compound; symmetry; case; method; remark; result; measured
WMoO6; Pmm2; +2% biaxial strain in the (010) plane; PBEsol; doubtful; energy relative to the unstrained cell 11.46 meV/atom; -
CuGe2ZrO5; P3m1; -; PBE; -; density of states within about 0.2 eV of the Fermi level 0.222 states/eV per atom; -
Ni2Pd; P-6m2; -; r2SCAN; -; "density of states within about 0.2 eV of the Fermi level 1.788 states/eV per atom; spin polarisation near the Fermi level -83.75 %; largest spin moment on one atom 0.879 μB"; -
SiSe2 (silicon(IV) selenide); P63/mmc; -; LDA; -; volume 19.3 Å³ per atom; SiSe2 (Ibam): volume 28.28 Å³/atom (diffraction)
RbB2C6; Amm2; -; PET-OMat-S (machine-learned potential); -; volume 15.0 Å³ per atom; -
BaPbZrSnO6; Pmm2; -; r2SCAN; -; mean electron effective mass 0.46 electron masses; -
Ru3Sb; Pm-3m; -; PBEsol; -; bulk modulus 258 GPa; -
CaHBO3; P21/c; +2% biaxial strain in the (001) plane, other dimensions held; PBE; -; "energy relative to the unstrained cell 4.270 meV/atom; mean in-plane stress, positive in tension 3.485 GPa"; -